{"compound": "Tm₂Fe₁₅Ga₂C₃", "space_group": "R3̄m, #166", "method": "PBE", "atomic volume [A^3/atom]": 12.2}
{"compound": "MoSeTe", "space_group": "P6̄m2, #187", "method": "LDA", "atomic volume [A^3/atom]": 21.9}
{"compound": "GaAlS3", "space_group": "R-3", "method": "LDA", "atomic volume [A^3/atom]": 17.3}
{"compound": "LiRhGa₂", "space_group": "Fm3̄m, #225", "method": "PW91", "atomic volume [A^3/atom]": 14.1, "experiment": "volume 13.55 Å³/atom (diffraction)"}
{"compound": "AgSbBr₄", "space_group": "P3m1, #156", "method": "LDA", "atomic volume [A^3/atom]": 28.5}
{"compound": "Y₄AlN₅", "space_group": "C2/m, #12", "method": "PBE", "atomic volume [A^3/atom]": 13.6}
{"compound": "BaLu₂V₂O₇", "space_group": "Imm2, #44", "method": "PBE+U", "atomic volume [A^3/atom]": 12.8}
{"compound": "CdFeO₂", "space_group": "Pmmm, #47", "method": "PET-OMat-S (machine-learned potential)", "remark": "doubtful", "atomic volume [A^3/atom]": 12.3}